{"compound": "α-Sr2VO4(001) surface", "space_group": "I4/mmm, No. 139", "system": "slab thickness = 6.3 Å", "method": "PBEsol", "D(E) averaged from about 0.2 eV below to about 0.2 eV above E_F [states/eV per atom]": 0.400, "spin polarization near E_F [%]": 85.13, "largest local magnetic moment (spin contribution) [Bohr magnetons]": 0.633}
{"compound": "Sr4Ca4SnGe3", "space_group": "Pm, No. 6", "method": "revTPSS", "remark": "doubtful: it includes the strain energy of another functional's geometry", "ΔH_mix relative to SrCaSn (Pnma) and SrCaGe (Pnma) [meV atom⁻¹]": 5.793}
{"compound": "TiMnSi2(100) surface", "space_group": "Pmn2_1, No. 31", "system": "slab thickness = 3.8 Å", "method": "PBEsol", "E_surf [J m⁻²]": 2.07}
{"compound": "Ni2AgSn(110) surface", "space_group": "Fm-3m, No. 225", "system": "slab thickness = 8.6 Å", "method": "optB88-vdW", "remark": "doubtful: it includes the strain energy of another functional's geometry", "E_surf [J m⁻²]": 1.21}
{"compound": "PtCuAl3", "space_group": "P3m1, No. 156", "method": "RPBE", "computed band gap [eV]": 0.00}
{"compound": "cobalt monoaluminide (CoAl)", "space_group": "R-3m, No. 166", "system": "(11-20) slab, slab thickness = 5.4 Å", "method": "PBE", "E_surf [J m⁻²]": 1.81}
{"compound": "HfTa2Si6(001) surface", "space_group": "C222, No. 21", "system": "slab thickness = 6.6 Å", "method": "PBEsol", "E_surf [J m⁻²]": 2.60}
{"compound": "titanium(IV) sulfide (TiS2)", "space_group": "I-42d, No. 122", "system": "(110) slab, slab thickness = 7.6 Å", "method": "HSE03", "computed smallest direct gap [eV]": 1.738}
{"compound": "polar orthorhombic hafnium dioxide(100) surface", "space_group": "Pca2_1, No. 29", "system": "slab thickness = 10.4 Å", "method": "HSE06@PBE", "ionization energy [eV]": 8.41}
{"compound": "BaSrNb2O6", "space_group": "I4/mmm, No. 139", "system": "N_O defect, 1/18 substitution", "method": "PBEsol", "D(E) averaged from about 0.4 eV below to about 0.4 eV above E_F [states/eV per atom]": 0.222}
{"compound": "L10 CuNi", "space_group": "P4/mmm", "system": "Pd substituting for Ni, 1 in 16", "method": "MACE-MPA-0 (machine-learned potential)", "energy of substitution [eV]": -0.20}
{"compound": "MgCd2Se3", "space_group": "P2_1, No. 4", "system": "Sb_Mg defect, 1/4 substitution", "method": "PBE", "remark": "doubtful: it includes the strain energy of another functional's geometry", "energy of substitution [eV]": 3.61}
{"compound": "cuprite dicopper oxide", "system": "N_O defect, 1/8 substitution", "method": "SevenNet-l3i5 (machine-learned potential)", "energy of substitution [eV]": 2.75}
{"compound": "MgZnSe2", "space_group": "P3m1", "system": "Br substituting for Se (next to 1 Mg and 3 Zn), under -0.8% of biaxial strain in the (0001) plane, 1 in 18", "method": "PBEsol", "remark": "doubtful", "total magnetization of the cell [Bohr magnetons]": 0.216, "largest local magnetic moment (spin contribution) [Bohr magnetons]": 0.011}
{"compound": "vanadium(IV) oxide (VO2)", "space_group": "Pnma, No. 62", "system": "(010) slab, slab thickness = 7.6 Å", "method": "PBEsol", "E_surf [J m⁻²]": 0.54}
{"compound": "B2 rhodium aluminide", "system": "Fe_Rh defect, 1/16 substitution", "method": "MACE-MPA-0 (machine-learned potential)", "energy of substitution [eV]": 1.48}
{"compound": "zinc blende mercuric selenide(110) surface", "space_group": "F-43m, No. 216", "system": "slab thickness = 11.1 Å", "experiment": "HgSe (F-43m): ionisation energy = 5.8 eV (photoelectric threshold)", "method": "PBE", "ionization energy [eV]": 5.31}
{"compound": "Sn2Ge4Se3Te3", "space_group": "Cm, No. 8", "method": "HSE06@PBE", "computed band gap [eV]": 0.46}
{"compound": "PdNiGeSi", "space_group": "Pmc21", "system": "Pt substituting for Ni, 1 in 8", "method": "SevenNet-0 (machine-learned potential)", "energy of substitution [eV]": -0.16}
{"compound": "antimony(III) sulfide (Sb2S3)", "space_group": "C2/m, No. 12", "experiment": "Sb2S3 (Pnma): volume = 24.41 Å³/atom (diffraction)", "method": "PBE+D3(BJ)", "cell volume per atom [Å3/atom]": 23.8}
{"compound": "Rb2PdAgF6", "space_group": "I4/mmm", "system": "(100) surface, 12.2 Å film", "method": "r2SCAN", "computed band gap [eV]": 0.00}
{"compound": "CdSnF6", "space_group": "R-3, No. 148", "system": "neutral V_Cd defect, 32-atom supercell, elemental reference states", "method": "vdW-DF-C09", "remark": "doubtful: it includes the strain energy of another functional's geometry", "formation energy [eV]": 9.07}
{"compound": "Hf2TiVO8", "space_group": "C222, No. 21", "method": "r2SCAN", "remark": "doubtful: it includes the strain energy of another functional's geometry", "ΔH_mix relative to Ti3VO8 (C222) and Hf3VO8 (C222) [meV atom⁻¹]": 11.69}
{"compound": "HfTi3O8", "space_group": "Immm", "system": "V substituting for Ti (site 1 of 2), 1 in 9", "method": "HSE06+D3(BJ)-ATM", "total magnetization of the cell [Bohr magnetons]": 1}
{"compound": "AlGa3SbAs3", "space_group": "R3m", "method": "PBEsol", "incompressibility [GPa]": 65}
{"compound": "Al2SbAs", "space_group": "P-4m2", "method": "PET-OMat-S (machine-learned potential)", "cell volume per atom [Å3/atom]": 26.8}
{"compound": "Ta2NbC3", "space_group": "P-3m1, No. 164", "system": "Ti_Nb defect, 1/4 substitution", "method": "PBE", "D(E) averaged from about 0.4 eV below to about 0.4 eV above E_F [states/eV per atom]": 0.333}
{"compound": "ordered W0.5Mo0.5O3", "space_group": "Pmn2_1, No. 31", "system": "two-dimensional (2D) nanosheet, N = 3 layers", "method": "r2SCAN0", "computed smallest direct gap [eV]": 4.388}
{"compound": "Hf2ZrTiSi4", "space_group": "Pm, No. 6", "system": "neutral V_Hf defect (site 1 of 2), 32-atom supercell, elemental reference states", "method": "LDA", "remark": "doubtful: it includes the strain energy of another functional's geometry", "formation energy [eV]": 3.93}
{"compound": "Zr2Ag", "space_group": "I4/mmm", "system": "(001) surface, 6.0 Å film", "method": "PBEsol", "computed band gap [eV]": 0.00}
{"compound": "2H-gallium(III) arsenide(11-20) surface", "system": "slab thickness = 4.0 Å", "method": "PBEsol", "avg. NN distance r_NN [angstrom]": 2.391, "film thickness (nucleus to nucleus) [angstrom]": 2.450, "minimum nearest-neighbour distance [angstrom]": 2.391}
{"compound": "6R-PbI2", "space_group": "R-3m", "system": "sheet, 3 layers", "method": "revPBE+D3(BJ)", "ionization energy [eV]": 6.03}